Crystal; Symmetry; Case; Functional; Remark; Result; experimental value
In2AlP3; Cm, monoclinic; (010) face, 12.2 Å film; DFT-r2SCAN; -; CBM depth below vacuum 4.12 eV; -
Hf2NiCu3Al2; P3m1, trigonal; -; MACE-MPA-0 (machine-learned potential); -; mean atomic volume 15.1 Å³/atom; -
ilmenite-type LiNbO3; R-3; Se substituting for Li, 1 in 8; B3LYP; -; "calculated widest band gap in the vicinity of the Fermi level 2.107 eV; calculated HOMO-LUMO energy gap ΔEHL 0.000 eV; total spin moment ms of the cell 1 μ_B; maximum site-projected spin moment 0.406 μ_B"; undoped LiNbO3 (ferroelectric, R3c): optical gap = 3.78 eV (direct, optical absorption)
Mg3La4Sc; -; slab model of the (110) surface, about 11 Å thick, with Y for the outermost La; DFT-PBEsol; -; average DOS within approximately ±0.2 eV of the Fermi level 1.456 states/eV per atom; -
Cu3Mo2O9; P-1, triclinic; -; DFT-HSE06; doubtful: it includes the strain energy of another functional's geometry; E_f -1.42 eV atom⁻¹; -
rutile tin(IV) oxide; P42/mnm, tetragonal; substitutional As on the O site (As_O), 1 in 16; DFT-PBEsol; doubtful: the k-mesh, or the interpolation on it, may be too coarse; total spin moment ms of the cell 0.926 μ_B; -
Sc2SiTe; R-3m, rhombohedral; (10-10) face, 5.7 Å film; DFT-HSE06; -; average DOS within approximately ±0.2 eV of the Fermi level 0.609 states/eV per atom; -
Ti3InN; Cmmm, orthorhombic; substitutional B on the N site (B_N), 1 in 6; WC; doubtful: it includes the strain energy of another functional's geometry; substitution energy E_sub 3.59 eV; -
TaCo2Al; Fm-3m; Cd substituting for Al, 1 in 8; optB86b-vdW; -; "average DOS within approximately ±0.4 eV of the Fermi level 0.578 states/eV per atom; total spin moment ms of the cell 14.46 μ_B; maximum site-projected spin moment 0.913 μ_B"; -
Hf5Co2Au; I4/mcm, tetragonal; neutral Au on the Co site (Au_Co), 32-atom cell; DFT-PBEsol; -; average DOS within approximately ±0.4 eV of the Fermi level 0.966 states/eV per atom; -
L12 TiPd3; Pm-3m, cubic; substitutional Ni on the Ti site (Ni_Ti), 1 in 8; DFT-r2SCAN; -; substitution energy E_sub 2.22 eV; -
HfTiMoC2N; Imm2, orthorhombic; -; r2SCAN+SOC; doubtful: it includes the strain energy of another functional's geometry; enthalpy of mixing ΔH_mix from the Imm2 end members Hf2MoC2N and Ti2MoC2N 2.398 meV atom⁻¹; -
Cr3C2; Cmcm; -; DFT-PBEsol; -; mean atomic volume 8.7 Å³/atom; Cr3C2 (Pnma): volume = 8.98 Å³/atom (diffraction)
InGa3P3As; Cm, monoclinic; neutral P vacancy defect (v_P) (site 1 of 4), 32-atom cell, from the pure elements; r2SCAN+D4+SOC; doubtful: it includes the strain energy of another functional's geometry; formation energy E_f 4.19 eV; -
CaRh2GaGe; I4mm, tetragonal; -; DFT-PBEsol; -; mean atomic volume 17.7 Å³/atom; -
Fe2PdNi; I4/mmm, tetragonal; (100) face, 3.6 Å film; DFT-r2SCAN; -; γ_surf 2.04 J m⁻²; -
CoNiCuAl3; P4mm, tetragonal; (110) face, 4.1 Å film; DFT-HSE06; -; "average DOS within approximately ±0.2 eV of the Fermi level 0.318 states/eV per atom; spin polarization P close to the Fermi level -10.22 %; maximum site-projected spin moment 1.740 μ_B"; -
KAgInCl6; C2, monoclinic; (100) face, 10.4 Å film; DFT-HSE06; doubtful: it includes the strain energy of another functional's geometry; γ_surf 0.07 J m⁻²; -
Hf6HgBi2; P-62m; -; DFT-r2SCAN; -; average DOS within approximately ±0.4 eV of the Fermi level 0.508 states/eV per atom; -
Fe7Ga3; C2/m, monoclinic; (100) face, 12.7 Å film; DFT-r2SCAN; -; WF 4.26 eV; -
RbKPb2I6; R3; neutral K interstitial, 30-atom cell; DFT-PBEsol; doubtful; "total spin moment ms of the cell 0.327 μ_B; maximum site-projected spin moment 0.040 μ_B"; -
Mg4AlNbO8; F-43m; neutral Nb vacancy, 56-atom cell; DFT-r2SCAN; -; "total spin moment ms of the cell 5 μ_B; maximum site-projected spin moment 0.808 μ_B"; -
In3GaN2As2; Cmm2; -; DFT-HSE06; -; average DOS within approximately ±0.4 eV of the Fermi level 0.097 states/eV per atom; -
Rb2ZrClBr5; I4mm, tetragonal; substitutional Se on the Cl site (Se_Cl), 1 in 4; DFT-r2SCAN; -; "lattice constant a 7.620 Å; cell length c 10.58 Å; average distance from the impurity site to its closest neighbour 2.601 Å; relative change in mean atomic volume 0.539 %"; -